{"formula": "GaN4ScY2", "sg": "Cm, no. 8", "xc": "PBE", "atomic volume [Å³/atom]": 13.0}
{"formula": "ordered SnS1.5Te0.5", "sg": "Imm2, no. 44", "xc": "PET-MAD-S 1.6 (machine-learned potential)", "atomic volume [Å³/atom]": 26.2}
{"formula": "4H-C", "xc": "non-SCC DFTB+LJ (tight binding)", "atomic volume [Å³/atom]": 5.8, "experimental value": "C (Fd-3m): volume 5.67 Å³/atom (293 K, diffraction)"}
{"formula": "Li2NbO6Ta", "sg": "R3, no. 146", "xc": "CHGNet 0.3.0 (machine-learned potential)", "atomic volume [Å³/atom]": 11.0}
{"formula": "ordered Ge0.5Si0.5O2", "sg": "P21, no. 4", "xc": "PBE", "atomic volume [Å³/atom]": 14.4}
{"formula": "AlInSTe", "sg": "C2, no. 5", "xc": "PBEsol", "atomic volume [Å³/atom]": 27.0}
{"formula": "C4MoSi3", "sg": "P3m1, no. 156", "xc": "PBEsol", "atomic volume [Å³/atom]": 10.9}
{"formula": "CoNi2Si6", "sg": "Fmmm, no. 69", "xc": "PET-OMat-S (machine-learned potential)", "atomic volume [Å³/atom]": 13.0}
{"formula": "ordered Pb2Sn0.5Ge0.5", "sg": "P4/mmm, no. 123", "xc": "SevenNet-l3i5 (machine-learned potential)", "atomic volume [Å³/atom]": 33.3}
{"formula": "CuGaTe2", "sg": "R-3m", "xc": "PET-OMat-S (machine-learned potential)", "atomic volume [Å³/atom]": 23.0}
{"formula": "rock-salt NaF", "sg": "Fm-3m", "xc": "SevenNet-l3i5 (machine-learned potential)", "atomic volume [Å³/atom]": 13.0, "experimental value": "volume 12.44 Å³/atom (303 K, diffraction)"}
{"formula": "CSiZr2", "sg": "Pmc21, no. 26", "xc": "r2SCAN", "atomic volume [Å³/atom]": 14.7}
{"formula": "ScLa2FeO6", "sg": "R-3", "xc": "r2SCAN", "remark": "not the ground state", "atomic volume [Å³/atom]": 12.7}
{"formula": "baddeleyite-type HfO2", "xc": "optB88-vdW", "atomic volume [Å³/atom]": 11.4, "experimental value": "volume 11.53 Å³/atom (diffraction)"}
{"formula": "Si3C", "sg": "P-4m2", "xc": "MEAM (force field)", "atomic volume [Å³/atom]": 15.2}
{"formula": "Cu2HfSe4Zn", "sg": "C2, no. 5", "xc": "PET-MAD-S 1.6 (machine-learned potential)", "atomic volume [Å³/atom]": 22.9}
{"formula": "CrTe3Zn2", "sg": "Imm2, no. 44", "xc": "SevenNet-0 (machine-learned potential)", "atomic volume [Å³/atom]": 29.9}
{"formula": "P2Zr", "sg": "Pnma, no. 62", "xc": "PET-OMat-S (machine-learned potential)", "atomic volume [Å³/atom]": 16.8, "experimental value": "volume 16.69 Å³/atom (diffraction)"}
{"formula": "Pb2ZrTiO6", "sg": "Pmm2", "xc": "MACE-MPA-0 (machine-learned potential)", "remark": "doubtful: it relaxed to a cell whose proportions differ from the given one's by over 8%", "atomic volume [Å³/atom]": 14.7}
{"formula": "Cs3CuO", "sg": "P63/mmc, no. 194", "xc": "PBEsol", "atomic volume [Å³/atom]": 37.3}
{"formula": "fluorite-type CoSi2", "xc": "MACE-MPA-0 (machine-learned potential)", "atomic volume [Å³/atom]": 13.0, "experimental value": "volume 12.87 Å³/atom (diffraction)"}
{"formula": "monoclinic LiO2Y", "sg": "P21/c, no. 14", "xc": "SevenNet-0 (machine-learned potential)", "atomic volume [Å³/atom]": 13.4, "experimental value": "volume 12.87 Å³/atom (diffraction)"}
{"formula": "GeSnO4", "sg": "P21/c", "xc": "rigid-ion Morse (force field)", "atomic volume [Å³/atom]": 10.6}
{"formula": "Mo2O9Re", "sg": "P-3m1, no. 164", "xc": "r2SCAN", "atomic volume [Å³/atom]": 13.5}